Simulation summary

formula, space group, case, experiment, theory, remark, result
intermetallic Co3Ni5, Pmm2, -, -, MS0, -, magnetization M 1.14 μB per atom
intermetallic Fe3Cu4, R3, under biaxial strain of +4.5% in the (10-10) plane, -, HSE06 hybrid DFT, -, magnetization M 1.32 μB per atom
ZnSnS3 (zinc tin sulfide), R-3, -, -, r2SCAN+rVV10, -, computed lowest direct bandgap 1.816 eV
Tl2O (thallium(I) oxide), R-3m, -, volume = 22.51 Å³/atom (diffraction), rev-vdW-DF2, -, atomic volume 23.3 A^3/atom
Ge3Si3C4, Imm2, +2.25% [010]/[100] shear strain, -, OFR2, -, R(589 nm) 22.56 %; refractive index at 589 nm 2.754; extinction coefficient k at 589 nm 0.364; refractive index at 193 nm 2.479; extinction coefficient k at 193 nm 2.814
In3Ga5P5As3, Pmm2, -, -, r2SCAN meta-GGA, -, strong-absorption edge at α = 10 × 10⁴ cm⁻¹ 2.315 eV; R(589 nm) 33.69 %; refractive index at 589 nm 3.740; extinction coefficient k at 193 nm 2.780
FeCoPd4Ni10, C2/m, +1% uniaxial strain along [010], -, DFT (PBEsol), -, atomic volume 11.8 A^3/atom
α-quartz silica, -, -, "SiO2 (P42/mnm): optical gap = 8.75 eV (single crystal, 290 K, optical absorption threshold)", HSE06@PBE, -, computed lowest direct bandgap 7.969 eV
intermetallic MnPt6Ni, P4/mmm, -, -, DFT-LDA, -, computed Eg 0.00 eV
Ni2SiGe, Fm-3m, 4 GPa, -, MACE-MPA-0 (machine-learned potential), -, atomic volume 11.9 A^3/atom
Be2Si2P3As, Pm, "50% unlike-species pairs, P1 ordering", -, r2SCAN+rVV10, doubtful: the gap is so narrow that the bands may be inverted, harmonic mean of the directional hole effective masses 0.318 m₀
CaTiH6 (calcium titanium hydride), R-3m, -, -, WC, doubtful: it relaxed to a cell whose proportions differ from the given one's by over 8%, atomic volume 8.5 A^3/atom
LaAgIn5, P4/mmm, -0.75% biaxial strain in the (001) plane, -, r2SCAN meta-GGA, -, atomic volume 25.7 A^3/atom
Ag2HfSO6, Fm-3m, -, -, TASK, doubtful, average electron effective mass 0.35 m₀
CdHg2Se3 (cadmium mercury selenide), F222, -, -, DFT (PBEsol), -, formation energy per atom -0.07 eV/atom
ScIn2GaN4 (scandium indium gallium nitride), Cmmm, -, -, RPA@r2SCAN, -, formation energy per atom -0.43 eV/atom
Co2Pt3Ni2, I4mm, "+2.4% uniaxial strain along [110], other dimensions held", -, SOGGA, -, DOS within ~0.2 eV of EF 1.216 states/eV per atom; spin polarisation near the Fermi level -63.76 %; maximum site-projected spin moment 1.982 Bohr magnetons
As4SO7, P-1, -, -, mTASK, -, computed Eg 4.33 eV
intermetallic LaPd4Al3, C2/m, under biaxial strain of +1% in the (0001) plane, -, HSE06 hybrid DFT, -, computed Eg 0.00 eV
HfTi3Al8, Cm, -, -, rMS-RPBEl, doubtful: it includes the strain energy of another functional's geometry, formation energy per atom -0.42 eV/atom
Pb2AlNbO6 (lead aluminum niobium oxide), Fm-3m, -, -, HSE06 hybrid DFT, -, density 8.731 g/cm³; average distance from each atom to its closest neighbor 2.103 Å; cell length a 7.827 Å; average of the 12 shortest interatomic distances from the Pb site 2.767 Å
CoGe4, P3121, -, -, SevenNet-0 (machine-learned potential), without LO-TO splitting, highest optical phonon frequency at Γ 225 cm^-1
WNi4Ag3, I4/mmm, -, -, PET-OMat-S (machine-learned potential), -, arithmetic mean of the Voigt and Reuss shear moduli 51.55 GPa; E_VRH 139.1 GPa; stiffness matrix element C11 211.5 GPa; stiffness matrix element C12 114.4 GPa; stiffness matrix element C13 138.6 GPa; stiffness matrix element C33 174.5 GPa
palmierite-type strontium orthovanadate, -, -, "optical gap = 3.85 eV (rhombohedral, fundamental absorption boundary, optical absorption)", optB86b-vdW, -, computed lowest direct bandgap 3.785 eV